With rVV10, we obtain for SnPtS2TeSe (space group C2/m) (+2.4% [010] uniaxial strain) (remark: without LO-TO splitting) a highest zone-center phonon frequency of 280 cm-1. With DFT (r2SCAN), we obtain for Rb2CdF4 (space group I4/mmm) (+1.6% (001) biaxial strain) (remark: without LO-TO splitting) a highest zone-center phonon frequency of 386 cm-1. Calculations on TiRhCuGa (space group F-43m) (-2.4% (111) biaxial strain) with hybrid DFT (HSE06) (remark: without LO-TO splitting) yield a highest zone-center phonon frequency of 259 cm-1. When BAs (F-43m) is measured, the highest zone-centre phonon is 697.7 cm⁻¹ (zinc blende, single crystal, Raman spectroscopy). With DFT (PBEsol), we obtain for cubic BAs (remark: without LO-TO splitting) a highest zone-center phonon frequency of 691 cm-1. In experiments on BaSnF4 (P4/nmm), the highest zone-centre phonon is 467 cm⁻¹ (powder, Raman at ambient pressure). Calculations on BaSnF4 (space group P4/mmm) with SevenNet-l3i5 (machine-learned potential) (remark: without LO-TO splitting) yield a highest zone-center phonon frequency of 304 cm-1. Calculations on Nb2CrMn (space group Fm-3m) (+2% [001] uniaxial strain) with DFT (r2SCAN) (remark: without LO-TO splitting) yield a highest zone-center phonon frequency of 266 cm-1. Calculations on CoPd5 (space group P-62m) with EAM (force field) (remark: without LO-TO splitting) yield a highest zone-center phonon frequency of 218 cm-1. Calculations on Ba2HfS2Se2 (space group I4/mmm) with DFT (r2SCAN) (remark: without LO-TO splitting) yield a highest zone-center phonon frequency of 343 cm-1.